formula  space group  case  method  result  lab value
HSBr  P2₁  -  r²SCAN+D4  magnetic moment 0.0 μB/atom  -
Li-In compound Li₄In  R3̄m  compare: mixture  PBEsol  band gap in PBEsol 0.00 eV  -
sodium copper sulfide (NaCu₃S₂)  P4̄2m  -  HSE06  formation energy -0.5 eV/atom  -
Os-Be compound OsBe  Pm3̄m  -  PBE  shear modulus 131 GPa; Young's modulus 337 GPa  -
SrNi₅GeP₂  Cmcm  -  r2SCAN  density 6.83 g/cm³; energy above competing phases -20 meV/atom; cohesive energy 4.64 eV/atom; states at Fermi level 0.51 per eV per atom  -
barium strontium oxide (BaSr₄O₅)  I4/mmm  -  a learned potential, harmonic, on a structure that the potential relaxed and DFT didn't  lowest optical phonon at Γ (negative if imaginary) by a learned potential 67 cm⁻¹; highest phonon at Γ without the LO shift by a learned potential 456 cm⁻¹; lowest phonon among the waves that double the cell (negative if imaginary) by a learned potential 38 cm⁻¹; most imaginary phonon (negative, or 0 if there is none) by a learned potential 0 cm⁻¹; top of the phonon spectrum by a learned potential 506 cm⁻¹; mean phonon frequency by a learned potential 212 cm⁻¹  -
strontium ruthenium arsenide (SrRu₂As₂)  I4/mmm  -  PBE, from the elastic constants  longitudinal sound speed of a polycrystal 4.25 km/s; shear sound speed of a polycrystal 2.36 km/s; Debye temperature from the elastic constants 276 K  Debye temperature 271 K (ThCr2Si2-type tetragonal, ceramic, calorimetric, low-temperature heat capacity)
K3Hg2Bi3  Cmcm  -  r²SCAN+rVV10  formation energy -0.4 eV/atom  -
rubidium mercury bromide (Rb₂HgBr₄)  Pbam  -  HSE06  calculated least direct gap 3.25 eV  -
CaB₂O₄  I4̄  -  HSE06  formation energy -2.7 eV/atom  CaB2O4 (Pbcn): formation enthalpy -2031 kJ/mol (298 K)
potassium selenide (KSe)  P6̄2m  -  r2SCAN  density 2.82 g/cm³; energy above competing phases -35 meV/atom; cohesive energy 2.81 eV/atom  -
VO(PO4)  C2  -  r²SCAN+rVV10  density 3.52 g/cm³; energy above competing phases 23 meV/atom; cohesive energy 5.70 eV/atom  -
RbAlSi₃O₈  P1  -  the learned potential PET-MAD, at its own relaxed structure and not DFT's  volume in a learned potential, at its own relaxed structure 16.17 Å³ per atom; formation energy in a learned potential, at its own relaxed structures -3.010 eV per atom; energy above rivals in a learned potential, at its own relaxed structures 39 meV per atom  -
La-Ru-In compound LaRuIn₅  P4/mmm  -  r2SCAN  shear modulus 43.2 GPa; Young's modulus 108 GPa  -
Zr-Ti-Pb compound Zr₄TiPb₃  Cmcm  -  PBE  density 9.22 g/cm³; cohesive energy 5.04 eV/atom; states at Fermi level 0.78 per eV per atom  -
rubidium chromium fluoride (Rb₂CrF₆)  I4/mmm  -  PBE  largest atomic moment 1.57 μB; magnetisation 0.00 T; lead of parallel spins over the best other order 0.0 meV per magnetic atom  -